Mg2HgZn2Se5 (I-4m2), at 0.5 GPa / PET-MAD-S 1.6+D3(BJ) (machine-learned potential) / cell volume per atom: 24.8 Å3/atom
intermetallic CePdBi (No. 194) / DFT-PBEsol / cell volume per atom: 24.2 Å3/atom
intermetallic MoRh2Al (No. 123) / SCAN+rVV10 / cell volume per atom: 13.6 Å3/atom
CdBiP (I212121) / DFT-r2SCAN / cell volume per atom: 27.7 Å3/atom
strontium cobalt gold carbide (Sr2CoAuC) (No. 123) / DFT-HSE06 / cell volume per atom: 21.7 Å3/atom
rhombohedral BaTiO3 (R3m), -1.6% uniaxial strain along [1-100] / PET-OMat-S+D3(BJ) (machine-learned potential) / cell volume per atom: 13.1 Å3/atom; vs experiment: unstrained BaTiO3 (R3m): volume = 12.83 Å³/atom (diffraction)
hafnium oxide (Hf6O) (No. 162) / DFT-HSE06 / cell volume per atom: 19.7 Å3/atom
intermetallic TiPdZnIn (No. 216) / HISS+SOC / cell volume per atom: 16.3 Å3/atom
intermetallic Sr2RuGa (No. 160), (0001) in-plane biaxial strain of +1.5% / r2SCAN+rVV10 / cell volume per atom: 33.1 Å3/atom
Rb4Li4Te3Se (No. 107) / DFT-HSE06 / cell volume per atom: 31.1 Å3/atom
InGa3Te2Se2 (No. 160), (0001) in-plane biaxial strain of -1% / r2SCAN+D3(BJ) / cell volume per atom: 28.2 Å3/atom
Ba4SeSH4 (No. 65) / DFT-PBEsol / cell volume per atom: 22.5 Å3/atom
tin hafnium oxide (SnHfO3) (No. 160) / PET-OMAD-S (machine-learned potential) / cell volume per atom: 14.1 Å3/atom
CaLa2Zn3 (P4/mmm) / DFT (LDA) / cell volume per atom: 24.2 Å3/atom
Zr3Ti6CN2 (No. 12) / DFT-HSE06 / cell volume per atom: 15.2 Å3/atom
TlPbTeI (No. 160) / PET-OMAD-S (machine-learned potential) / cell volume per atom: 37.0 Å3/atom
tricarbon disulfide (No. 64), at 0.5 GPa / r2SCAN+D3(BJ) / cell volume per atom: 19.8 Å3/atom
intermetallic HfTiPd2W2 (No. 44) / DFT-PBEsol / cell volume per atom: 16.7 Å3/atom
LaZnPO (No. 166) / DFT-PBEsol / cell volume per atom: 17.9 Å3/atom
Cs2ThBr5I (I4mm) / DFT-PBEsol / cell volume per atom: 40.0 Å3/atom
chalcopyrite magnesium germanium diphosphide, (100) in-plane biaxial strain of +2% / DFT-r2SCAN / cell volume per atom: 22.5 Å3/atom
CsH2I (No. 59), (001) in-plane biaxial strain of +1.6% / DFT (LDA) / cell volume per atom: 28.0 Å3/atom
SiSn (No. 58) / GFN1-xTB (tight binding) / cell volume per atom: 27.2 Å3/atom
In2B2P3Sb (R3m) / DFT (LDA) / cell volume per atom: 19.4 Å3/atom
CaMgRh2N2 (Fmmm) / PET-MAD-S 1.6 (machine-learned potential) / cell volume per atom: 14.3 Å3/atom
WCrMo (Fmm2) / HSEsol+SOC / cell volume per atom: 14.0 Å3/atom
ZrSSe (No. 11) / r2SCAN+D3(BJ) / cell volume per atom: 24.3 Å3/atom
copper chromium diselenide (No. 160), at 5 GPa / HSE12 / cell volume per atom: 18.3 Å3/atom; vs experiment: CuCrSe2 (R3m) at ambient pressure: volume = 18.89 Å³/atom (diffraction)
calcium zirconium antimonide (CaZrSb2) (No. 160) / HSE12 / cell volume per atom: 28.5 Å3/atom
TlMgAlI2Br4 (C2) / DFT-r2SCAN / cell volume per atom: 34.3 Å3/atom
intermetallic V4W (No. 166) / DFT-r2SCAN / cell volume per atom: 13.8 Å3/atom
LaRu2Si2N (I4/mmm), -1.5% uniaxial strain along [110] / r2SCAN+SOC / cell volume per atom: 15.9 Å3/atom